Calculated properties

compound	space group	functional	magnetization M [Bohr magnetons per atom]	measured
L12 CrNi3	Pm-3m	r²SCAN	0.55	-
stannite-type Cu₂MnSnS₄	-	AM05	0.62	saturation moment per atom = 0.5875 μB (in a saturating field, 1.4 K, vibrating-sample magnetometry)